When CsLaO2 (P63/mmc) is calculated with HSE06, the volume is 21.1 Å³/atom. We ran r2SCAN on tetragonal LiPt₂Zn (P4/mmm, no. 123) (wavelength: 633, thickness: 10) and found that its chroma C* is 3, its share of sunlight that a flat surface absorbs is 32 %, its transmittance of daylight through a film 10 nm thick is 21 %, its width of the hyperbolic range of photon energy is 0.00 eV and its contrast of the reflectance between polarisations at 633 nm is 6 points. We ran GW (G₀W₀@r2SCAN) on trigonal Y₂O₂S (start: r²SCAN) and found that its calculated band gap is 4.85 eV. When it is measured, the band gap is 4.8 eV. When Na2Pt (P6/mmm) is calculated with PBEsol, the resistivity at 300 K of a square wire 8 nm wide is 8.7 μΩ cm. We ran r2SCAN+rVV10 on pyrite-type MgSe₂ (remark: without LO-TO splitting) and found that its highest zone-center phonon frequency is 274 cm-1. We ran r2SCAN+rVV10 on La2In2Te (P63/mmc) and found that its volume is 32.0 Å³/atom. When rhombohedral LaAlO3 (R-3c) (temperature: 300, grain: 20) is calculated with PBEsol, the lattice thermal conductivity in its best direction at 300 K by the Boltzmann equation in PBEsol is 9.29 W/(m K), the mean lattice thermal conductivity with one isotope of each element at 300 K by the Boltzmann equation in PBEsol is 7.94 W/(m K), the share of the heat-carrying phonons' scattering that is by four-phonon collisions at 300 K by the Boltzmann equation in PBEsol is 11 % and the free path beyond which half of the heat is carried at 300 K by the Boltzmann equation in PBEsol is 3.4 nm. When cubic NbTc₂Ge (Fm3̄m, no. 225) is calculated with phonons alone in PBEsol, at 300 K, the mean free path of electrons at 300 K is 7.2 nm.